Simulation summary

cristobalite-type BPO4 (space group I-4), -0.5% uniaxial strain along [110] by GGA-PBE => lowest Γ-point phonon frequency excluding acoustic modes (imaginary reported as negative) 218.3 cm^-1, mean clamped-ion dielectric constant 2.596, long-wavelength refractive index n∞ averaged over polarisation directions 1.611; vs lab value: unstrained BPO4 (high-cristobalite type, I-4): refractive index = 1.597 (at 589 nm, mean index); unstrained BPO4 (tetragonal I-4): electronic permittivity = 2.7 (single crystal, in the basal plane, 300 K, FTIR reflectivity)
hexagonal close-packed yttrium, +2.4% biaxial strain parallel to (0001), zero out-of-plane strain by GGA-PBE => lowest Γ-point phonon frequency excluding acoustic modes (imaginary reported as negative) 89.79 cm^-1
SnGeSi2O8 (space group Cmmm) by MACE-MPA-0 (machine-learned potential) => lowest Γ-point phonon frequency excluding acoustic modes (imaginary reported as negative) 149.0 cm^-1
VNb2CN2 (space group P3m1), in the TiNb2CN2 lattice by r2SCAN+rVV10 => DOS near EF (about ±0.2 eV) 0.569 states/eV per atom
WMoTe4 (space group P-6m2) by rev-vdW-DF2 => lattice parameter a 3.535 Å, c 14.09 Å, mass density 8.607 g/cm3, mean NN distance 2.734 Å, shortest Mo nearest-neighbour distance 2.731 Å, longest center-to-vertex distance in the Mo coordination polyhedron 2.731 Å
rock-salt titanium(IV) carbide by LDA => DOS near EF (about ±0.2 eV) 0.148 states/eV per atom, Voigt–Reuss–Hill shear modulus 196.9 GPa, E_Hill 478.5 GPa, elastic stiffness coefficient c11 583.8 GPa, elastic stiffness coefficient c12 127.7 GPa, elastic stiffness coefficient c44 178.5 GPa; vs lab value: shear modulus = 186 GPa (face centered cubic), Young's modulus = 462 GPa (5% porosity), C11 = 500 GPa (NaCl structure), C12 = 113 GPa (NaCl structure), C44 = 175 GPa (cubic, single crystal, 298 K)
ZrPdSn (space group F-43m), +1.5% biaxial strain in the (111) plane, other dimensions held by MACE-MPA-0 (machine-learned potential) => strain-induced change in total energy 7.898 meV atom⁻¹, avg. in-plane stress (+ = tension) 3.724 GPa
cobalt metal (Co) (space group Fm-3m) by PW91 => DOS near EF (about ±0.2 eV) 1.168 states/eV per atom, ⟨vF⟩ 3.758 10⁵ m/s, spin polarisation of the electronic states near the Fermi level -73.79 %, Voigt–Reuss–Hill shear modulus 99.24 GPa, E_Hill 258.8 GPa, elastic stiffness coefficient c11 297.8 GPa; vs lab value: Young's modulus = 199.7 GPa (β (fcc), 298 K), C11 = 225 GPa (298 K); Co (P63/mmc): shear modulus = 75 GPa